| formula | symmetry | system | method | remark | result | measured |
|---|---|---|---|---|---|---|
| rhombohedral In6RuO12 | R-3, rhombohedral | - | r²SCAN | the magnetic order is undecided | net magnetic moment μ 0.1 μB per atom | - |
| tetragonal NaAgHgO2 | I4mm, tetragonal | - | r²SCAN+rVV10 | - | calculated density 7.92 g/cm3; energy relative to the most stable decomposition products 67 meV atom⁻¹; energy of cohesion 2.84 eV/atom | - |
| orthorhombic NaFeCoAs2 | Pmmn, orthorhombic | - | r²SCAN | - | net magnetic moment μ 0.0 μB per atom | - |
| Cs2NaInH6 | Fm-3m | - | HSE | - | theoretical direct gap E_g^dir 2.63 eV | - |
| Cs4CrS4 | I-43m | - | GGA-PBE | - | theoretical direct gap E_g^dir 0.88 eV | - |
| tetragonal Na2BeC4 | P42/nmc, tetragonal | - | GGA-PBEsol | - | calculated density 1.80 g/cm3 | - |
| tetragonal CsPb2Br5 | P4/mbm, tetragonal | - | HSE | - | theoretical direct gap E_g^dir 4.14 eV | - |
| rhombohedral CaAl2Sb2O7 | R32, rhombohedral | - | r²SCAN | - | ΔE_f -2.5 eV/atom | - |
| Li2Te | P63/mmc | start: r²SCAN | GW (G₀W₀@r²SCAN) | - | theoretical band gap 3.7 eV | - |
| cubic perovskite SrMnO3 | - | - | r²SCAN+U fit to orders, Monte Carlo | - | T_N (fit to magnetic configurations) 159 K | Néel temperature 235 K (perovskite) |
| monoclinic Y3Mn4ZnAl | C2/m, monoclinic | - | r²SCAN+rVV10 | - | volume per atom 20 Å3/atom | - |
| K4MgZnSn2 | Pmma | - | r²SCAN | - | volume per atom 35 Å3/atom | - |
| Ca2HgGe | Fm-3m | - | r²SCAN | - | volume per atom 25 Å3/atom | - |
| Ba2CaMoO6 | Fm-3m | - | HSE | - | theoretical band gap 3.5 eV | - |
| tetragonal Fe2O(PO4) | I41md, tetragonal | - | PBE0 | - | volume per atom 11 Å3/atom | Fe2O(PO4) (I41/amd): volume 11.08 Å³/atom (293 K, diffraction) |
| tetragonal BaInO2Cl | P4mm, tetragonal | - | HSE | - | theoretical band gap 2.1 eV | - |
| orthorhombic Cr4Sb3AsO16 | Immm, orthorhombic | - | r²SCAN+U | - | calculated density 5.97 g/cm3; energy relative to the most stable decomposition products 17 meV atom⁻¹ | - |
| Cu2SnSiS4 | P3121 | - | r²SCAN+rVV10 | - | volume per atom 20 Å3/atom | - |
| t-Na3SbS4 | - | - | r²SCAN | - | ΔE_f -0.9 eV/atom | - |
| hexagonal Rh6Sn4B | P-6m2, hexagonal | - | r²SCAN | - | ΔE_f -0.3 eV/atom | - |
| orthorhombic V2O5 | Fdd2, orthorhombic | - | r²SCAN | - | volume per atom 19 Å3/atom | V2O5 (Pmmn): volume 12.80 Å³/atom (292 K, diffraction) |
| CoPd2Se2 | Ibam | - | PBEsol+DMFT at 600 K with a fixed double counting, paramagnetic | - | gap in the paramagnetic DMFT spectral function 0.0 eV; DMFT quasiparticle mass enhancement m*/m_b 1.3; coefficient of the T-linear electronic heat capacity per formula unit in DMFT 10.9 mJ/(mol K²); largest equal-time local moment ⟨m_z²⟩^(1/2) from dynamical mean-field theory (DMFT) 1.49 μ_B; largest long-lived local moment of the paramagnet along a single axis from dynamical mean-field theory 0.3 μ_B | - |
| rhombohedral CrNi3Si4 | R3, rhombohedral | - | GGA-PBE | - | net magnetic moment μ 0.0 μB per atom | - |
| rhombohedral Ca3S2Br2 | R-3m, rhombohedral | - | r²SCAN+rVV10 | - | calculated density 3.08 g/cm3; energy relative to the most stable decomposition products 8 meV atom⁻¹; energy of cohesion 4.65 eV/atom | - |
| cubic Ag2Te | Pm-3m, cubic | - | GGA-PBE | - | net magnetic moment μ 0.0 μB per atom | - |
| trigonal BaCu2GeSe4 | P3221, trigonal | - | HSEsol | - | net magnetic moment μ 0.0 μB per atom | - |
| hexagonal CsLiSO4 | P63, hexagonal | - | the Bethe-Salpeter equation (on r²SCAN's bands) | - | S_1 exciton binding energy (BSE) 1.287 eV; energy difference ΔE between the first non-dark singlet state and the lowest singlet state 0.000 meV; singlet–triplet exchange splitting of the lowest exciton 145.0 meV | - |
| monoclinic Li2Ni2TeO6 | Cm, monoclinic | - | HSE | - | maximum local magnetic moment 1.69 μ_B; J_s 0.00 T; magnetic energy difference ΔE = E_other − E_FM (lowest-energy other order) -3 meV per magnetic atom | - |
| orthorhombic BaCoS2 | Cmcm, orthorhombic | - | HSE | - | theoretical band gap 3.0 eV | - |
| orthorhombic EuCo5P3 | Cmcm, orthorhombic | - | GGA-PBE | - | volume per atom 13 Å3/atom | - |
| cubic Fe3Rh | Fm-3m, cubic | - | r²SCAN | - | calculated density 8.92 g/cm3; energy relative to the most stable decomposition products 23 meV atom⁻¹; energy of cohesion 5.00 eV/atom; DOS at the Fermi level 0.28 per eV per atom | - |
| famatinite-type Cu3AsSe4 | - | - | HSE | - | net magnetic moment μ 0.0 μB per atom | - |